Simulation summary

formula & symmetry & theory & formation energy [eV atom⁻¹] & experimental value \\
\hline
orthorhombic LiBH$_{4}$ & Pnma, no. 62 & rev-vdW-DF2 & -0.34 & formation enthalpy = -190 kJ/mol (at 298 K, by solution calorimetry) \\